trigonal V2IrNi2Si4 in P3m1, no. 156 by DFT-LDA → magnetic moment 0.1 Bohr magnetons per atom
orthorhombic Sr2InBi5 in Cmmm, no. 65 by HISS (remark: doubtful: it relaxed to a cell whose proportions differ from the given one's by over 8%) → cell volume per atom 31 Å³/atom
CaZnBiSb in I4/mmm, -1% biaxial strain in the (100) plane by r2SCAN meta-GGA → c-axis lattice parameter 21.78 Å, ρ_calc 6.807 g cm⁻³, ⟨dNN⟩ 2.997 Å, shortest Sb–X distance (X in the first shell) 2.762 Å, maximum first-shell Sb–neighbour separation r_max 2.787 Å, out-of-plane strain ε⊥ for the (100) orientation 0.743 %
hexagonal zinc telluride in P6_422, no. 181, -2% biaxial strain in the (10-10) plane by DFT (PBEsol) → cell volume per atom 25 Å³/atom [experimental value: unstrained ZnTe (F-43m): volume 28.22 Å³/atom (diffraction)]
monoclinic Li2Se2SbPS2 in Pm, no. 6, on the lattice of Li2Se2AsPS2 by DFT (PBEsol) → density of electronic states g(E) within roughly 0.4 eV on either side of the Fermi level 0.070 states/eV per atom
orthorhombic PdAg2Se in Cmcm, no. 63, on the lattice of PdAg2S by optPBE-vdW → computed band gap 0.0 eV
tetragonal Pt4Au3Sn in I4/mmm, no. 139 by DFT (PBEsol) (remark: without LO-TO splitting) → top zone-centre optical mode 176 cm⁻¹
tetragonal IrCu8 in I4/mmm, no. 139 by r2SCAN meta-GGA → computed band gap 0.0 eV
orthorhombic Zr2Ti2Au in Cmmm, no. 65 by optB88-vdW → density of electronic states g(E) within roughly 0.2 eV on either side of the Fermi level 1.127 states/eV per atom
hexagonal Nb3Zr3VBi2 in P-62m, no. 189 by HSE06 hybrid DFT → cell volume per atom 21 Å³/atom
wurtz-stannite MgCu2SiSe4, -1% uniaxial strain along [010] by HSE06 hybrid DFT → maximum first-shell Se–neighbour separation r_max 2.612 Å
Hf2O3 in C2/m by DFT (PBEsol) → ΔEf -2.9 eV/atom
trigonal Ir2Ni in P-3m1, no. 164, -0.75% biaxial strain in the (11-20) plane by HSE12s → cell volume per atom 13 Å³/atom
rhombohedral TlTaF6 in R-3, no. 148 by DFT (PBEsol) → modulus of rigidity (Hill average) 1.85 GPa, E_Hill 4.49 GPa, Poisson's ratio (Hill) 0.216, longitudinal sound velocity vl (polycrystalline) 1.062 km/s, polycrystalline shear wave velocity 0.639 km/s, elastic Debye temperature θD 74.10 K
hexagonal Cs2WO3 in P-62c, no. 190 by evGW@r2SCAN → computed direct band gap 5.508 eV
Ti4CuNi in P4/mmm, at 8 GPa by DFT (PBEsol) → density of electronic states g(E) within roughly 0.2 eV on either side of the Fermi level 0.580 states/eV per atom